Computed values

PBEsol predicts that monoclinic CaZnF$_5$ (C2/c) has a bulk modulus B$_0$ of 72 GPa.
PBEsol gives GaAl3N4 (P-43m) (at 20 GPa) a lowest optical phonon frequency at Γ (imaginary shown as negative) of 242.2 cm⁻¹, a direction-averaged lattice contribution to the thermal conductivity at room temperature of 165.3 W/mK and an average κ$_L$ at room temperature (isotopically pure) of 178.2 W/mK.
HSE06 predicts that orthorhombic TiTaNi$_2$Al$_4$ (Pmm2) has a bulk modulus B$_0$ of 144 GPa.
SevenNet-l3i5 (machine-learned potential) predicts that tetragonal strontium orthoplumbate (Sr$_2$PbO$_4$) (I4/mmm) (remark: without LO-TO splitting) has a highest-frequency Γ mode without LO–TO splitting of 551 cm⁻¹.
SG4 predicts that KRb3Cl4F4 (Amm2) (remark: doubtful: it includes the strain energy of another functional's geometry) has a formation energy of -1.78 eV per atom.
MACE-MPA-0 (machine-learned potential) gives orthorhombic Co$_6$Zn$_3$SiGe$_2$ (Cmmm) a transverse wave speed c$_T$ in a polycrystalline solid of 2.883 km s⁻¹ and a Debye temperature (elastic) of 424.5 K.
r²SCAN gives hexagonal Mo$_2$Si$_2$C (P6$_3$/mmc) a DOS near E$_F$ (about ±0.2 eV) of 0.442 states/eV per atom.
PBEsol predicts that trigonal B$_3$PAsSb (P3m1) has a lowest optical phonon frequency at Γ (imaginary shown as negative) of 102.2 cm⁻¹, a mean clamped-ion dielectric constant of 10.33, a direction-averaged lattice contribution to the thermal conductivity at room temperature of 187.3 W/mK, a phonon thermal conductivity perpendicular to the c-axis at room temperature of 229.0 W/mK, a c-axis κ$_{lat}$ at room temperature of 104.0 W/mK and an average κ$_L$ at room temperature (isotopically pure) of 218.2 W/mK.
PBEsol gives tetragonal In$_3$N$_2$P (I-4m2) a DOS near E$_F$ (about ±0.2 eV) of 0.141 states/eV per atom.
PBEsol gives rhombohedral RaPdI$_6$ (R-3m) an elastic stiffness constant C$_{33}$ of 44.35 GPa, an elastic stiffness constant C$_{44}$ of 18.77 GPa, a ν$_H$ of 0.301, a speed of sound (longitudinal, polycrystalline) of 2.302 km s⁻¹, a transverse wave speed c$_T$ in a polycrystalline solid of 1.229 km s⁻¹ and a Debye temperature (elastic) of 122.6 K.
HISS gives orthorhombic Mn$_3$WB$_8$ (Fmmm) a magnetic moment per atom of 0.95 μ_B/atom.
vdW-DF3-opt1 predicts that CaNiC2 (Amm2) has a DOS near E$_F$ (about ±0.2 eV) of 0.162 states/eV per atom and an avg. Fermi velocity v$_F$ of 2.037 10⁵ m/s.
r²SCAN predicts that pucherite (bismuth vanadium tetraoxide) (remark: without LO-TO splitting) has a highest-frequency Γ mode without LO–TO splitting of 897 cm⁻¹. As measured, BiVO4 (monoclinic scheelite (clinobisvanite), C2/c) has a highest zone-centre phonon of 826 cm⁻¹ (powder, Raman spectroscopy).
LAK gives gallium(III) antimonide (GaSb) (ε$_{biax}$ = +1.6% in the (111) plane) an atomic volume of 31.5 Å³/atom.
r2SCAN+D3(BJ)-ATM predicts that trigonal Cs$_6$OTe$_2$ (P-3m1) has a lowest optical phonon frequency at Γ (imaginary shown as negative) of 22.33 cm⁻¹, a mean clamped-ion dielectric constant of 4.083, a polarization-averaged long-wavelength refractive index of 2.021 and a n$_e$ − n$_o$ of 0.008.
PBEsol gives tetragonal YCo$_2$SiAs (I4mm) (in the YCo$_2$SiP lattice) (remark: without LO-TO splitting) a highest-frequency Γ mode without LO–TO splitting of 434 cm⁻¹.
r²SCAN gives cubic manganese fluorotitanate (MnTiF$_6$) (Fm-3m) (+1% [111] uniaxial strain) an atomic volume of 15.6 Å³/atom.
r²SCAN predicts that rhombohedral Cd$_2$Zn$_3$O$_5$ (R3m) has a computed min. direct gap of 0.398 eV. In the lab, Cd0.4Zn0.6O (alloy, wurtzite, P63mc) shows an optical gap of 2.95 eV (direct, electrodeposited polycrystalline film, optical transmission).
PBEsol predicts that MgCu2SiSeTe3 (Cm) (+0.75% biaxial strain in the (001) plane) has a lowest optical phonon frequency at Γ (imaginary shown as negative) of 44.84 cm⁻¹.
r²SCAN predicts that hexagonal HfZrB$_4$ (P6/mmm) has a formation energy of -1.07 eV per atom.
r²SCAN gives AgInAu2Sn2 (R3m) a DOS near E$_F$ (about ±0.2 eV) of 0.306 states/eV per atom, a polarization-averaged intraband plasma energy of 6.198 eV, an intraband plasma frequency ω$_p$ (E ∥ ab) of 6.269 eV, a Drude ħω_p (c-axis component) of 6.053 eV, a ρ × λ (directional average) of 14.14 10⁻¹⁶ Ω m² and a (ρλ)_ab of 13.67 10⁻¹⁶ Ω m².
PET-OMat-S (machine-learned potential) predicts that hexagonal SrCaNI (P-6m2) has an atomic volume of 25.3 Å³/atom.
PBEsol gives rhombohedral La$_2$NiAg (R3m) a Debye temperature (elastic) of 137.6 K.
PBEsol gives monoclinic Ca$_3$Pb$_6$BiSb$_2$ (C2/m) (in the Ca$_3$In$_6$BiSb$_2$ lattice) (remark: without LO-TO splitting) a highest-frequency Γ mode without LO–TO splitting of 194 cm⁻¹.
PET-MAD-S 1.6 (machine-learned potential) predicts that cubic perovskite BaMoO$_3$ (Pm-3m) (+3.6% equibiaxial strain in (001), other strain components zero) has a lowest optical phonon frequency at Γ (imaginary shown as negative) of 120.7 cm⁻¹.
r²SCAN predicts that orthorhombic CaAu$_2$ (Imma) (remark: without LO-TO splitting) has a highest-frequency Γ mode without LO–TO splitting of 203 cm⁻¹.
PBEsol gives Ag2Al2STeSe2 (C2) (+0.5% biaxial strain parallel to (001)) (remark: without LO-TO splitting) a highest-frequency Γ mode without LO–TO splitting of 401 cm⁻¹.
HSE06 gives tetragonal CuGa$_3$P$_2$Se$_2$ (P-4m2) a lowest optical phonon frequency at Γ (imaginary shown as negative) of 60.68 cm⁻¹.
HISS gives LuVN2 (P63/mmc) (on the lattice of LuNbN2) a computed energy gap of 0.61 eV.
PBEsol gives AlB2-type chromium diboride (P6/mmm) (sheared by +2.25% between the [1-100] and [11-20] axes) a lowest optical phonon frequency at Γ (imaginary shown as negative) of 415.5 cm⁻¹.
HLE17 gives orthorhombic Cu$_2$SnSSe$_2$ (Cmc2$_1$) (remark: doubtful: the gap is so narrow that the bands may be crossed or inverted) a computed min. direct gap of 0.121 eV.
r²SCAN predicts that InGa4P2Sb3 (R3m) has a computed energy gap of 0.00 eV.